Be4B (P4/nmm): theory against experiment

Volume
- calculated, optB86b-vdW: 7.84 Å³/atom
- calculated, PBE: 7.85 Å³/atom
- calculated, r²SCAN+rVV10: 7.84 Å³/atom
- calculated, vdW-DF-cx: 7.93 Å³/atom
- calculated, PBEsol: 7.77 Å³/atom
- calculated, r²SCAN+D3: 7.68 Å³/atom
- calculated, PET-OMAD-S (machine-learned potential): 7.804 Å³/atom
- calculated, r²SCAN, at 300 K with vibrations: 8.01 Å³/atom
- calculated, r²SCAN: 7.85 Å³/atom
- calculated, LDA: 7.52 Å³/atom
- calculated, PBE0: 7.81 Å³/atom
- calculated, rVV10: 7.79 Å³/atom
- calculated, HSE06: 7.81 Å³/atom
- calculated, revPBE+D3: 7.23 Å³/atom
- lab: 8.00 Å³/atom (diffraction)

Bulk modulus
- calculated, LDA: 148 GPa
- calculated, PBE0: 142 GPa
- calculated, AM05: 141 GPa
- calculated, r²SCAN+D3: 145 GPa
- calculated, optB86b-vdW: 138 GPa
- calculated, r²SCAN: 141 GPa
- calculated, PBE: 139 GPa
- calculated, r²SCAN0: 142 GPa
- calculated, PBEsol: 141 GPa
- calculated, HSE06: 142 GPa
- calculated, PBE+D3: 149 GPa
- calculated, RPBE: 134 GPa
- calculated, vdW-DF2: 139 GPa
- calculated, BLYP: 135 GPa
- lab: 123 GPa (298 K, adiabatic)
- lab: 132 GPa (ceramic, contains BeO and BeB2 impurities and some porosity)

Formation energy
- calculated, B3LYP: -0.058 eV/atom
- calculated, r²SCAN: -0.016 eV/atom
- calculated, PBEsol: -0.013 eV/atom
- calculated, MS2: 0.009 eV/atom
- calculated, r²SCAN+D4: -0.02 eV/atom
- calculated, r²SCAN0: -0.008 eV/atom
- calculated, PBE0: -0.011 eV/atom
- calculated, revTPSS: -0.004 eV/atom
- calculated, BEEF-vdW: -0.008 eV/atom
- calculated, LDA: -0.021 eV/atom
- calculated, revPBE: -0.015 eV/atom
- calculated, PBE: -0.017 eV/atom
- calculated, HSE06: -0.017 eV/atom
- calculated, RPBE: -0.014 eV/atom
- lab: -18.8 kcal/mol, or -0.163 eV/atom (formation enthalpy, 298 K)

Poisson's ratio
- calculated, r²SCAN+D4: 0.086
- calculated, PBE0: 0.097
- calculated, rev-vdW-DF2: 0.104
- calculated, r²SCAN: 0.088
- calculated, HSEsol: 0.087
- calculated, PBE: 0.102
- calculated, RPBE: 0.101
- calculated, revPBE: 0.101
- calculated, rVV10: 0.102
- calculated, PBEsol: 0.1
- calculated, HSE06: 0.088
- calculated, AM05: 0.102
- calculated, SCAN: 0.095
- calculated, LDA: 0.101
- lab: 0.094 (ceramic, 1.5% voids)